Simulation summary

| Compound | Space group | Case | Theory | Result | experiment |
|---|---|---|---|---|---|
| InMg₂MoO₆ | R3 | (0001) in-plane biaxial strain of +1% | r2SCAN meta-GGA | a-axis lattice constant 5.273 angstrom; c-axis length 13.97 angstrom; crystal density 5.264 g cm⁻³; ⟨dNN⟩ 1.998 angstrom; minimum first-shell distance around Mg 2.019 angstrom; maximum distance from Mg to its first-shell neighbors 2.210 angstrom | - |
| MoSe₈Ta₂W | P6̄m2 | - | r2SCAN+D3(BJ) | a-axis lattice constant 3.377 angstrom; c-axis length 25.92 angstrom; crystal density 8.261 g cm⁻³; ⟨dNN⟩ 2.560 angstrom; minimum first-shell distance around Ta 2.576 angstrom; maximum distance from Ta to its first-shell neighbors 2.577 angstrom | - |
| C₁₄H₈S₂ | P2₁/c | - | HSE06+D3 | a-axis lattice constant 11.75 angstrom; b-axis length 5.927 angstrom; c-axis length 8.040 angstrom; crystal density 1.485 g cm⁻³; ⟨dNN⟩ 1.212 angstrom; conventional unit cell angle β 106.3 ° | a = 11.809, b = 5.854, c = 7.96 Å (single crystal, 123 K, single-crystal X-ray diffraction, on the paper's own axes) |
| Mo₃Nb₄Ru | Pmmm | (001) in-plane biaxial strain of +2% | r2SCAN meta-GGA | a-axis lattice constant 3.262 angstrom; b-axis length 4.625 angstrom; c-axis length 8.898 angstrom; crystal density 9.408 g cm⁻³; ⟨dNN⟩ 2.750 angstrom; minimum first-shell distance around Nb 2.735 angstrom | - |
| AlGa₄Sb₅ | Cm | - | r2SCAN meta-GGA | a-axis lattice constant 7.531 angstrom; b-axis length 4.348 angstrom; c-axis length 17.89 angstrom; crystal density 5.237 g cm⁻³; ⟨dNN⟩ 2.658 angstrom; conventional unit cell angle β 98.06 ° | - |
| Pb₈SSe₅Te₂ | F222 | - | r2SCAN meta-GGA | a-axis lattice constant 8.822 angstrom; b-axis length 12.49 angstrom; c-axis length 17.70 angstrom; crystal density 7.965 g cm⁻³; ⟨dNN⟩ 3.082 angstrom | - |
| C₃₀H₁₅IN₉ | P1 | at a pressure of 4 GPa | rVV10 | a-axis lattice constant 6.427 angstrom; b-axis length 6.999 angstrom; c-axis length 13.46 angstrom; crystal density 1.919 g cm⁻³; ⟨dNN⟩ 1.185 angstrom; minimum first-shell distance around I 2.090 angstrom | C30H15IN9 (P1): a = 7.074, b = 7.817, c = 13.842 Å (single crystal, 293 K, single-crystal X-ray diffraction, on the paper's own axes) |
| LiNaRaSe₄Sn | I4̄ | (001) in-plane biaxial strain of -0.8% | HSE06 hybrid DFT | a-axis lattice constant 7.314 angstrom; c-axis length 8.723 angstrom; crystal density 4.915 g cm⁻³; ⟨dNN⟩ 2.692 angstrom; minimum first-shell distance around Ra 3.441 angstrom; maximum distance from Ra to its first-shell neighbors 3.566 angstrom | - |
| SSe₃Sn₂ | P1̄ | - | r2SCAN+D3(BJ) | a-axis lattice constant 6.642 angstrom; b-axis length 7.564 angstrom; c-axis length 7.565 angstrom; crystal density 5.414 g cm⁻³; ⟨dNN⟩ 2.645 angstrom | - |
| BeMn₃Te₄ | P4̄m2 | +1.5% [110] uniaxial strain | r2SCAN meta-GGA | a-axis lattice constant 4.332 angstrom; c-axis length 12.52 angstrom; crystal density 4.840 g cm⁻³; ⟨dNN⟩ 2.647 angstrom; minimum first-shell distance around Mn 2.713 angstrom; maximum distance from Mn to its first-shell neighbors 2.732 angstrom | - |
| wurtzite boron monophosphide | - | - | HSE06 hybrid DFT | a-axis lattice constant 3.179 angstrom; c-axis length 5.271 angstrom; crystal density 3.007 g cm⁻³; ⟨dNN⟩ 1.951 angstrom; minimum first-shell distance around P 1.951 angstrom; maximum distance from P to its first-shell neighbors 1.973 angstrom | BP (sphalerite, F-43m): density = 2.9 g/cm³ (low-temperature form) |
| Cs2MoI3Br3 | P-3m1 | +1% biaxial strain in the (0001) plane | r2SCAN meta-GGA | a-axis lattice constant 7.992 angstrom; c-axis length 13.03 angstrom; crystal density 4.526 g cm⁻³; ⟨dNN⟩ 2.944 angstrom; minimum first-shell distance around I 2.772 angstrom; maximum distance from I to its first-shell neighbors 2.772 angstrom | - |
| Al₇CoCu₆ | P2/m | (001) in-plane biaxial strain of -1.5% | r2SCAN meta-GGA | a-axis lattice constant 6.467 angstrom; b-axis length 2.853 angstrom; c-axis length 9.614 angstrom; crystal density 5.981 g cm⁻³; ⟨dNN⟩ 2.503 angstrom; minimum first-shell distance around Cu 2.523 angstrom | - |
| HgSe₃Te₃Zn₅ | P3m1 | - | HSE06 hybrid DFT | a-axis lattice constant 4.238 angstrom; c-axis length 20.87 angstrom; crystal density 5.869 g cm⁻³; ⟨dNN⟩ 2.544 angstrom; minimum first-shell distance around Se 2.467 angstrom; maximum distance from Se to its first-shell neighbors 2.653 angstrom | - |
| krypton | Fm3̄m | at a pressure of 1.5 GPa | HSE06+D3 | a-axis lattice constant 5.426 angstrom; crystal density 3.485 g cm⁻³; ⟨dNN⟩ 3.836 angstrom; minimum first-shell distance around Kr 3.836 angstrom; maximum distance from Kr to its first-shell neighbors 3.836 angstrom; relative change in volume ΔV/V0 -26.80 % | Kr (fcc, Fm-3m) at ambient pressure: a = 5.81 Å, density = 2.826 g/cm³ (solid) |
| Ge₂PbSSe₂ | Imm2 | - | r2SCAN meta-GGA | a-axis lattice constant 3.943 angstrom; b-axis length 5.755 angstrom; c-axis length 13.21 angstrom; crystal density 6.011 g cm⁻³; ⟨dNN⟩ 2.657 angstrom; minimum first-shell distance around S 2.753 angstrom | - |
| ZnV2O4 | R3m | no spin | DFT (PBEsol) | a-axis lattice constant 5.661 angstrom; c-axis length 15.14 angstrom; crystal density 5.482 g cm⁻³; ⟨dNN⟩ 1.912 angstrom | ZnV2O4 (spinel, Fd-3m): density = 5.17 g/cm³ (X-ray density) |
| rutile vanadium(IV) oxide | - | - | r2SCAN meta-GGA | a-axis lattice constant 4.544 angstrom; c-axis length 2.837 angstrom; crystal density 4.702 g cm⁻³; ⟨dNN⟩ 1.914 angstrom; minimum first-shell distance around V 1.914 angstrom; maximum distance from V to its first-shell neighbors 1.929 angstrom | a = 4.53, c = 2.869 Å (rutile, tetragonal high-temperature phase), density = 4.65 g/cm³ (tetragonal, theoretical density) |
| MoS₄Sn | - | sheet | r2SCAN meta-GGA | a-axis lattice constant 5.755 angstrom; b-axis length 7.150 angstrom; ⟨dNN⟩ 2.447 angstrom; separation of the outermost nuclei along the surface normal 3.158 angstrom; minimum first-shell distance around Sn 2.582 angstrom; maximum distance from Sn to its first-shell neighbors 2.711 angstrom | - |
| HfSTe | R3̄m | at a pressure of 4 GPa | r2SCAN+rVV10 | a-axis lattice constant 3.717 angstrom; c-axis length 36.54 angstrom; crystal density 7.705 g cm⁻³; ⟨dNN⟩ 2.626 angstrom; minimum first-shell distance around Hf 2.510 angstrom; maximum distance from Hf to its first-shell neighbors 2.510 angstrom | - |
| CoIrSc₂ | P4/mmm | - | DFT (PBEsol) | a-axis lattice constant 4.452 angstrom; c-axis length 3.137 angstrom; crystal density 9.107 g cm⁻³; ⟨dNN⟩ 2.723 angstrom | - |
| Cu₂Se₃Si | Cc | (100) in-plane biaxial strain of +3% | r2SCAN meta-GGA | a-axis lattice constant 6.591 angstrom; b-axis length 12.08 angstrom; c-axis length 6.880 angstrom; crystal density 5.037 g cm⁻³; ⟨dNN⟩ 2.344 angstrom; minimum first-shell distance around Se 2.263 angstrom | Cu2Se3Si (Cc): a = 6.669, b = 11.797, c = 6.633 Å (single crystal, single-crystal X-ray diffraction, on the paper's own axes); unstrained Cu2Se3Si (β, monoclinic, Cc): density = 5.237 g/cm³ (X-ray density) |
| B₄C₄La | P6̄m2 | (0001) in-plane biaxial strain of +2.4% | r2SCAN meta-GGA | a-axis lattice constant 5.525 angstrom; c-axis length 4.614 angstrom; crystal density 3.134 g cm⁻³; ⟨dNN⟩ 1.719 angstrom; minimum first-shell distance around C 1.567 angstrom; maximum distance from C to its first-shell neighbors 1.606 angstrom | - |
| Ag₂BaCuF₈ | I4̄ | - | r2SCAN meta-GGA | a-axis lattice constant 5.963 angstrom; c-axis length 9.355 angstrom; crystal density 5.677 g cm⁻³; ⟨dNN⟩ 2.036 angstrom | - |